DFT results

the t-Te(0001) surface (slab thickness = 5.9 Å) was studied in MS2, where its ionization potential equals 5.7 eV. Measurements on Te (P3121) find an ionisation energy of 4.9 eV (sum of gap and electron affinity). the zinc-blende AlAs(110) surface (slab thickness = 10.0 Å) was studied in r²SCAN, where its electron affinity equals 4.4 eV. In experiments on AlAs (F-43m), the electron affinity is 3.5 eV (300 K). Within RPBE, the Ta2O5(010) surface in Cmmm (slab thickness = 19.5 Å) (remark: doubtful: it includes the strain energy of another functional's geometry) is found to have a surface energy of 0.3 J/m2. Within LDA, a neutral Zr vacancy in PbZrTe3 in R3m (35-atom supercell, referenced to the pure elements) (remark: doubtful: it includes the strain energy of another functional's geometry) is found to have a formation energy of 3.8 eV. A two-dimensional (2D) nanosheet of BP in Fmm2 (layer count 2) was studied in LDA, where its electron affinity equals 4.6 eV. A thin film exposing the (100) face of NiGe (roughly 8 Å in thickness, outermost Ge sites occupied by Si) was studied in PBE, where its work function equals 4.8 eV. Within PBE, a thin film exposing the (010) face of FeSb2 (≈10-Å-thick layer) is found to have a lattice constant a of 3.319 Å, a lattice constant b of 5.745 Å, a mean distance to the nearest neighbour of 2.563 Å and a height between the outermost atoms of 8.585 Å. the D022 TaAl3(100) surface in I4/mmm (slab thickness = 11.5 Å) was studied in LDA, where its work function equals 4.5 eV. When TaAl3 (phase not stated) is measured, the work function is 3 eV (1500 K, approximate). Hf2SnGeO8 in Immm was studied in PBEsol, where its calculated band gap equals 2.0 eV. Within PBEsol, the (110) surface of NbPt2Al3 in Pmc21 (11.2 Å film) is found to have a density of states within about 0.2 eV of the Fermi level of 0.561 states/eV per atom. Within r²SCAN, the TaNbCN(11-20) surface in R-3m (slab thickness = 7.8 Å) is found to have a density of states within about 0.2 eV of the Fermi level of 0.392 states/eV per atom. A Ge dopant on a Ga site (site 2 of 8) in Ga8Se7S in Cm (substitution level 1/16) was studied in PET-OMat-S+D3(BJ) (machine-learned potential), where its substitution energy equals 1.2 eV. Within PBEsol, the AuAg(10-10) surface in R-3m (slab thickness = 6.8 Å) (remark: doubtful: it includes the strain energy of another functional's geometry) is found to have a surface energy of 1.1 J/m2. Within MACE-MPA-0+D3(BJ) (machine-learned potential), a neutral Si vacancy in SnSiO4 in Cmmm (24-atom supercell, referenced to the pure elements) is found to have a formation energy of 13.4 eV. Within PBE, a neutral Si vacancy (site 2 of 2) in GeSi3O8 in C2 (24-atom supercell, referenced to the pure elements) is found to have a formation energy of 15.1 eV. A two-dimensional (2D) nanosheet of PTeAsSe2 in Cm (1 monolayer) was studied in PET-OMat-S+D3(BJ) (machine-learned potential), where its cleavage energy equals 0.5 J/m2. Within r²SCAN+rVV10, PtSnMoSe6 in R3 (remark: doubtful: it includes the strain energy of another functional's geometry) is found to have a formation energy of -0.4 eV/atom. Within PBE, the (10-10) surface of In3Al3SbP2As3 in P31m (18.6 Å film) is found to have a calculated smallest direct gap of 1.074 eV. wurtzite ZnS was studied in revPBE+D3, where its volume equals 20 Å³/atom. In experiments on it, the volume is 19.81 Å³/atom (diffraction). the Co2AgCu2(001) surface in C2/m (slab thickness = 4.3 Å) was studied in PBEsol, where its work function equals 4.2 eV. A two-dimensional (2D) nanosheet of Sn2GeSe6 in C2/m (1 monolayer) was studied in PBEsol+D3(BJ) (remark: doubtful: it includes the strain energy of another functional's geometry), where its formation energy equals -0.1 eV/atom. A neutral Al vacancy in Ti6AlSiC4 in P-6m2 (periodic cell with 48 atoms) was studied in PBEsol, where its density of states within about 0.4 eV of the Fermi level equals 0.399 states/eV per atom. A neutral Bi vacancy (site 1 of 2) in Bi2Sb2SeTe5 in Cm (periodic cell with 30 atoms) was studied in PBE+D3(BJ) (remark: doubtful: the moment doesn't fit the electron count, so bands are partly filled on this k-mesh), where its net spin moment of the cell equals 0.724 μB and its largest spin moment on one atom equals 0.073 μB. The (100) surface of RuCuAl4 in P21/m (8.2 Å film) was studied in PBE, where its density of states within about 0.2 eV of the Fermi level equals 0.450 states/eV per atom.